Simulation summary

When trigonal VS2 (P-3m1, trigonal) is calculated with rev-vdW-DF2, the lowest optical phonon frequency at Γ (imaginary shown as negative) is 243.4 cm^-1.

We ran PBE+U on orthorhombic BiMn2Lu2O7 (Cmc21, orthorhombic) and found that its unit cell dimension a is 20.17 angstrom, its b is 5.665 angstrom and its lattice parameter c is 5.581 angstrom.

We ran vdW-DF-cx on trigonal WTaSSe3 (P3m1, trigonal) (uniaxial strain ε = -3% along [11-20]) and found that its electronic density of states near the Fermi level (within about 0.2 eV) is 0.439 states/eV per atom.

We ran PET-MAD-S 1.6 (machine-learned potential) on rhombohedral Sn2SiC2 (R3m, rhombohedral) and found that its volume is 18.0 A^3/atom.

When tetragonal SrAsNO2 (I4/mcm, tetragonal) (at the lattice parameters of SrSbNO2) is calculated with r2SCAN, the computed band gap E_g is 0.00 eV.

We ran PBE+D3 on trigonal Na3RbO2 (P-3m1, trigonal) (at the lattice parameters of RbAg3O2) (remark: doubtful: the gap is so narrow that the bands may be inverted) and found that its hole effective mass m_h* harmonically averaged over directions is 0.777 m0.

We ran CHGNet 0.3.0 (machine-learned potential) on tetragonal Ge5Sn (I-4m2, tetragonal) (uniaxial strain ε = +1.5% along [001]) (remark: doubtful: it relaxed to a cell whose proportions differ from the given one's by over 8%) and found that its volume is 25.8 A^3/atom.

When tetragonal TiO2 (P42/nmc, tetragonal) (at the lattice parameters of HfO2) is calculated with HSE06, the computed band gap E_g is 3.12 eV. In experiments on unstrained TiO2 (phase not stated), the band gap is 3.2 eV.

We ran LDA on rhombohedral Fe3RuC4 (R3, rhombohedral) and found that its ρ is 7.658 g cm⁻³, its mean nearest-neighbour distance is 1.874 angstrom, its unit cell dimension a is 5.839 angstrom, its lattice parameter c is 6.978 angstrom and its C-site bond length averaged over the 13 nearest neighbours is 2.423 angstrom.

We ran LAK on HfZrN2 (P4/mmm) and found that its electronic density of states near the Fermi level (within about 0.2 eV) is 0.313 states/eV per atom and its Fermi-surface average of v_F is 10.06 10⁵ m/s.

We ran r2SCAN on tetragonal Zr2Hf3O10 (I4/mmm, tetragonal) ((001) in-plane biaxial strain of +1.5%) and found that its volume is 11.0 A^3/atom.

When orthorhombic NiCo2Fe3 (Cmmm, orthorhombic) is calculated with PET-OMat-S (machine-learned potential), the volume is 11.4 A^3/atom.

When In2AlGaO6 (R3) is calculated with r2SCAN, the hole effective mass m_h* harmonically averaged over directions is 1.745 m0.

We ran HSE06 on YCdInO4 (R3m) (on the lattice of ScCdInO4) and found that its computed band gap E_g is 2.71 eV.

We ran LDA on trigonal CuAg (P3m1, trigonal) and found that its volume is 13.6 A^3/atom.

We ran PBEsol on grattarolaite (Fe3PO7) (R3m) (-1.5% biaxial strain in the (0001) plane) (remark: not the ground state) and found that its net magnetic moment μ is 1.36 Bohr magnetons per atom.

We ran PBEsol on orthorhombic NbLaO4 (Pmn21, orthorhombic) (remark: doubtful) and found that its hole effective mass m_h* harmonically averaged over directions is 3.200 m0.

When ZrSn3C4 (P-43m) is calculated with r2SCAN (remark: doubtful: the result may have an error that comes from the set-up or the analysis), the m_e* is 0.46 m0.

We ran MACE-MPA-0 (machine-learned potential) on orthorhombic TiHfSr2O6 (Amm2, orthorhombic) (uniaxial strain ε = -3% along [010]) and found that its E_strain is 8.764 meV atom⁻¹ and its stress along the uniaxial loading direction (positive for tension) is -7.090 GPa.

We ran r2SCAN on trigonal Ba3SiSe (P3m1, trigonal) and found that its computed band gap E_g is 0.63 eV.

We ran PBEsol on monoclinic CuInCs2O2 (C2/m, monoclinic) and found that its In-site bond length averaged over the 2 nearest neighbours is 2.326 angstrom.

We ran GW (G₀W₀@PBE) on rhombohedral YOF (C2/m symmetry prior to optimization) and found that its computed smallest valence-to-conduction band gap at the same k-point is 7.112 eV. Measurements on it find a band gap of 7.2 eV (powder).

When tetragonal TiSrO3 is calculated with PBEsol, the volume is 11.8 A^3/atom. Experiment gives TiSrO3 (I4/mcm) a volume of 11.84 Å³/atom (diffraction).

We ran PET-OMAD-S (machine-learned potential) on hollandite Ru4RbO8 ((001) in-plane biaxial strain of +2.4%) and found that its E_strain is 8.969 meV atom⁻¹ and its average in-plane stress (tensile positive) is 5.020 GPa.